In2SeS in P3m1 (P3m1 order with 33% unlike pairs) was studied in PBE+D3(BJ), where its atomic volume equals 27.7 Å^3/atom.
Within PBE, Ta₂Nb₄C₃ in P-3m1, No. 164 is found to have an atomic volume of 14.1 Å^3/atom.
CdO in Fm-3m was studied in PBEsol, where its atomic volume equals 12.9 Å^3/atom. When it is measured, the volume is 12.94 Å³/atom (diffraction).
Within PET-OMat-S (machine-learned potential), 2H-CuGaO2 in P63/mmc is found to have an atomic volume of 11.4 Å^3/atom. In experiments on CuGaO2 (R-3m), the volume is 11.32 Å³/atom (diffraction).
tetragonal WSi₂ (-1% uniaxial strain along [100]) was studied in LAK, where its atomic volume equals 13.4 Å^3/atom. In experiments on unstrained WSi2 (I4/mmm), the volume is 13.48 Å³/atom (diffraction).
SnGe₂Te₃ in P1, No. 1 (P1 order with 50% unlike pairs) was studied in optB88-vdW, where its atomic volume equals 31.0 Å^3/atom.
SnO in Pmn2₁, No. 31 (+0.5% uniaxial strain along [001]) was studied in PBEsol+D3(BJ) (remark: doubtful: it relaxed to a cell whose proportions differ from the given one's by over 8%), where its atomic volume equals 16.4 Å^3/atom. In experiments on unstrained SnO (P4/nmm), the volume is 18.13 Å³/atom (296 K, diffraction).
HgZnAsBr in R3m was studied in MACE-MPA-0 (machine-learned potential), where its atomic volume equals 30.7 Å^3/atom.
Ca2SiN2Cl2 in C2/m (at 2 GPa) was studied in r2SCAN+rVV10, where its atomic volume equals 18.8 Å^3/atom.
Within LDA, Ba₂LaSbS₆ in Fm-3m, No. 225 is found to have an atomic volume of 26.5 Å^3/atom.
ordered CdS₀.₅Se₀.₅ in P3m1, No. 156 was studied in SevenNet-l3i5 (machine-learned potential), where its atomic volume equals 28.1 Å^3/atom.
Within PBEsol, AuNi₄In₃ in P-6m2, No. 187 is found to have an atomic volume of 16.3 Å^3/atom.